Simulation summary

With PET-OMAD-S (machine-learned potential), we obtain for KI2 (space group C2/m) a cell volume per atom of 51.5 A^3/atom.

With revTPSS, we obtain for Cd4SSe3 (space group Pm) (-1.6% biaxial strain in the (001) plane) a cell volume per atom of 27.9 A^3/atom.

Calculations on InAl4N2P3 (space group R3m) (+2% biaxial strain in the (10-10) plane) with HSE06 yield a cell volume per atom of 17.6 A^3/atom.

With PBEsol, we obtain for ordered Si0.5Ge0.3Sn0.2 (space group R3m, #160) (at 2 GPa) a cell volume per atom of 22.8 A^3/atom.

With PET-OMat-S (machine-learned potential), we obtain for Zr3Y (space group P-6m2, #187) a cell volume per atom of 25.2 A^3/atom.

With PBEsol, we obtain for LaBiO2Cl2 (space group P4mm) a cell volume per atom of 18.6 A^3/atom.

Calculations on CdB (space group R-3m, #166) with PBEsol yield a cell volume per atom of 13.2 A^3/atom.

Calculations on ordered Hg0.5Zn0.5S0.25Se0.75 (space group R3m, #160) with LDA+U yield a cell volume per atom of 23.5 A^3/atom.

With SCAN, we obtain for aluminum diboride (AlB2) (space group P6/mmm, #191) (under uniaxial strain of -1.2% in the [11-20] direction) a cell volume per atom of 8.4 A^3/atom.

Calculations on PtPdBa2Te2 (space group Pc, #7) with r2SCAN yield a cell volume per atom of 29.4 A^3/atom.

With SevenNet-l3i5 (machine-learned potential), we obtain for CuSnCl6 (space group R-3) a cell volume per atom of 23.4 A^3/atom.

With GFN1-xTB (tight binding), we obtain for Ge3Si (space group R3m) a cell volume per atom of 23.7 A^3/atom.

With r2SCAN, we obtain for hcp titanium a cell volume per atom of 17.3 A^3/atom. In the lab, Ti (P63/mmc) shows a volume of 17.64 Å³/atom (diffraction).

With r2SCAN+SOC, we obtain for Ag2PdMg4 (space group R-3m, #166) a cell volume per atom of 19.1 A^3/atom.

With SOGGA, we obtain for Sr2CaSe3 (space group P-3m1) a cell volume per atom of 28.1 A^3/atom.

Calculations on Cu3Pt2 (space group R-3m, #166) (biaxial ε_∥ = -2.4%, (0001) plane) with PBEsol yield a cell volume per atom of 12.7 A^3/atom.

Calculations on A15 SnMo3 (biaxial ε_∥ = +1.6%, (110) plane) with HISS yield a cell volume per atom of 16.4 A^3/atom.

Calculations on GeGaSbSe (space group P3m1, #156) with HSE06+D3(BJ) yield a cell volume per atom of 25.9 A^3/atom.

With r2SCAN-L, we obtain for wurtzite GaN (space group P63mc) a cell volume per atom of 11.5 A^3/atom. As measured, it has a volume of 11.52 Å³/atom (diffraction).

Calculations on MnKS2 (space group I-4m2, #119) with PET-OMat-S (machine-learned potential) (remark: not the ground state) yield a cell volume per atom of 23.4 A^3/atom.

With PBEsol, we obtain for PdAu2In4 (space group R-3m) a cell volume per atom of 21.9 A^3/atom.

With BEEF-vdW, we obtain for Mg6SeTe5 (space group R3, #146) a cell volume per atom of 33.5 A^3/atom.

Calculations on PdNiSn (space group P4/nmm) with PBEsol yield a cell volume per atom of 15.6 A^3/atom.

Calculations on AuAgBr2Cl2 (space group P-1, #2) (biaxial ε_∥ = -3%, (001) plane) with rVV10 yield a cell volume per atom of 25.6 A^3/atom.